BiTeI (P3m1): calculated and measured properties

Bulk modulus
- calculated, r2SCAN+D4: 18 GPa
- calculated, r2SCAN+rVV10: 20.6 GPa
- expt.: 20.5 GPa (third-order Birch-Murnaghan fit)

Formation energy
- calculated, PBE: -0.377 eV/atom
- calculated, revPBE+D3(BJ): -0.516 eV/atom
- calculated, HSE06: -0.405 eV/atom
- calculated, PBEsol: -0.346 eV/atom
- calculated, PBE0: -0.41 eV/atom
- calculated, vdW-DF-cx: -0.343 eV/atom
- calculated, SCAN: -0.304 eV/atom
- calculated, HSE06, corrected for spin-orbit coupling: -0.324 eV/atom
- calculated, r2SCAN: -0.421 eV/atom
- calculated, vdW-DF2: -0.369 eV/atom
- calculated, r2SCAN0: -0.422 eV/atom
- calculated, PET-OMat-S+D3(BJ) (machine-learned potential): -0.495 eV/atom
- calculated, rev-vdW-DF2: -0.351 eV/atom
- calculated, LDA: -0.519 eV/atom
- expt.: -82.58 kJ/mol, or -0.2853 eV/atom (formation enthalpy, 298 K, EMF data of Aliev and Babanly 2008)

Lattice constant a
- calculated, PBEsol: 4.336 Å
- calculated, PBE: 4.427 Å
- calculated, r2SCANh: 4.386 Å
- calculated, vdW-DF2: 4.575 Å
- calculated, MS2: 4.349 Å
- calculated, PBE0: 4.382 Å
- calculated, vdW-DF-cx: 4.336 Å
- calculated, r2SCAN+D4: 4.373 Å
- calculated, LDA: 4.3 Å
- calculated, r2SCAN+D3: 4.363 Å
- calculated, HSE06: 4.381 Å
- calculated, r2SCAN+rVV10: 4.357 Å
- calculated, r2SCAN0: 4.369 Å
- calculated, r2SCAN: 4.396 Å
- expt.: 4.31 Å (CdI2 type (C6))